Computed values

1. LaYNi<sub>4</sub> (P4/nmm, tetragonal), H interstitial: r2SCAN single-atom hydrogen binding energy in the host 0.86 eV, volume change on inserting one H atom 7.2 Å^3, net spin moment change of the simulation cell after inserting one hydrogen atom 0.00 μ_B
2. Ag on 2-plane AlP on GaP(110): our DFT code (PBE) n-type Schottky barrier height 1.75 eV, decimal logarithm of the density of states at the middle of the band gap 13.49 per eV and cm², interfacial work of separation 1.43 J m⁻², pinning factor S 0.11
3. Tl<sub>2</sub>CuAlS<sub>3</sub> (Cm, monoclinic): r2SCAN+rVV10 magnetic moment per atom 0.00 μB/atom
4. LuMg2 (P4/nmm): PBE density ρ 4.96 g/cc, energy above the lowest-energy combination of other phases -2 meV atom⁻¹, cohesive energy (E<sub>coh</sub>) 2.42 eV/atom, DOS(E<sub>F</sub>) 0.68 per eV per atom
5. Mn<sub>3</sub>Fe<sub>6</sub>Ga<sub>3</sub>Ge<sub>2</sub> (Cmcm, orthorhombic): r2SCAN cell volume per atom 13.6 Å^3/atom
6. CaRuSi (P4/nmm, tetragonal): PBE formation energy -0.65 eV/atom
7. Cs<sub>3</sub>TaSe<sub>4</sub> (Pnma, orthorhombic): HSE06 calculated bandgap energy 3.31 eV
8. BaSrPt (F-43m, cubic): r2SCAN+rVV10 incompressibility 34 GPa, shear elastic modulus 10 GPa, E 27 GPa
9. ZrAlSb (P4/nmm): r2SCAN+rVV10 formation energy -0.46 eV/atom
10. 4H-SiC:B ([B] = 10^17 cm⁻³, growth temperature 1425 °C, anion share 0.8): our DFT code (r2SCAN) (remark: an upper limit) base-10 logarithm of the compensating charge per cubic centimeter 12
11. AlN: AlN with 1 Sc and 2 H added, and 1 Al removed, in charge state +2, structure b4c6c9: our DFT code (PBEsol) E − E<sub>start</sub> -0.15 eV
12. NbRh (P4/mmm, tetragonal), (101) surface: learned potential, on a structure that it relaxed and DFT didn't MLIP adsorption energy E<sub>ads</sub> of H at the MLIP-relaxed geometry -0.91 eV, MLIP adsorption energy E<sub>ads</sub> of N at the MLIP-relaxed geometry -1.78 eV, hydrogen adsorption energy minus nitrogen adsorption energy with structures relaxed and evaluated by a machine-learning potential 0.87 eV
13. Ca2Rh5B4 (Fmmm): r2SCAN cell volume per atom 13.6 Å^3/atom; vs expt.: volume = 13.54 Å³/atom (diffraction)
14. Ti3OsGa5H (P-6), no spin: r2SCAN density ρ 7.87 g/cc, cohesive energy (E<sub>coh</sub>) 4.21 eV/atom, DOS(E<sub>F</sub>) 0.635 per eV per atom
15. IrGa<sub>3</sub> (Cmcm, orthorhombic): r2SCAN formation energy -0.39 eV/atom; vs expt.: IrGa3 (P42/mnm): formation enthalpy = -165 kJ/mol (298 K, direct synthesis calorimetry)
16. SiGe alloy (Ge fraction: 5%, dopant: Ga, doping level: 10^19.02/cm³, growth temperature: 700 °C): VASP (PBEsol with hybrid band edges) log10 of the free hole concentration p in cm⁻³ 19.02, acceptor level E<sub>A</sub> 0.0413 eV, base-10 logarithm of the compensating charge per cubic centimeter 12.85, thermodynamic supersaturation 0.00488 eV
17. gallium-doped germanium grown at 700 °C with a dopant concentration of 10^18.5 cm⁻³: VASP (PBEsol) log10 of the free hole concentration p in cm⁻³ 18.89, acceptor level E<sub>A</sub> 0.00790 eV, thermodynamic supersaturation -0.984 eV
18. AcThN<sub>2</sub> (R-3m, rhombohedral), (0001) surface: PBE work function φ 2.75 eV
19. Cu4TiS4 (I-42m): r2SCAN+rVV10 calculated bandgap energy 1.58 eV
20. Cu with 0.105% Zr, 120 nm grains and Σ5(310) boundaries: PBE segregation energy in McLean's isotherm residual solute concentration in the matrix 0.009 at%
21. basic lead chromate (Pb<sub>2</sub>CrO<sub>5</sub>) (C2/m, monoclinic), (110) surface, without spin polarization: r2SCAN+rVV10 specific surface energy 0.45 J m⁻²
22. Rb4K4I7Br (P-43m): r2SCAN+rVV10 cell volume per atom 39.1 Å^3/atom
23. lanthanum (La) (P6/mmm, hexagonal): PBE density ρ 6.23 g/cc, energy above the lowest-energy combination of other phases 31 meV atom⁻¹, cohesive energy (E<sub>coh</sub>) 4.20 eV/atom, DOS(E<sub>F</sub>) 1.53 per eV per atom; vs expt.: La (P63/mmc): cohesive energy = 103.1 kcal/mol, or 4.471 eV per atom (heat of vaporization at 0 K); La (α, P63/mmc): density = 6.19 g/cm³
24. strontium zinc oxide (SrZnO<sub>2</sub>) (Pnma, orthorhombic): r2SCAN density ρ 5.59 g/cc, energy above the lowest-energy combination of other phases -13 meV atom⁻¹, cohesive energy (E<sub>coh</sub>) 4.56 eV/atom
25. double perovskite strontium aluminum niobate: r2SCAN formation energy -3.29 eV/atom
26. K<sub>2</sub>NaAlO<sub>3</sub> (Cmme, orthorhombic): HSE06 calculated bandgap energy 4.76 eV
27. LiSr2CuO4 (I4/mmm): HSE06 calculated bandgap energy 1.99 eV
28. Th3Si2 (P4/mbm), (110) surface: r2SCAN work function φ 2.96 eV
29. TmCuAs2 (I4/mmm), (114) surface: PET-MAD, on structures that it relaxed and DFT didn't (remark: on (114), nearest to As and Cu) E<sub>ads</sub>(dissociated H<sub>2</sub>, adjacent fragments, MLIP//MLIP) -0.50 eV
30. InAs under −1.5% strain: PBEsol energy relative to the constituent binaries 0.0 meV atom⁻¹
31. MoS<sub>2</sub> grown at 675 °C (anion share 1) with As at a doping level of 10^15.7 cm⁻³: VASP (PBEsol with hybrid band edges) (remark: in holes, at the solubility limit) base-10 logarithm of the doping limit per cm³ 12.59
32. zinc cyanamide (ZnCN<sub>2</sub>) (I-42d, tetragonal): r2SCAN+rVV10 cell volume per atom 12.8 Å^3/atom; vs expt.: volume = 13.16 Å³/atom (293 K, diffraction)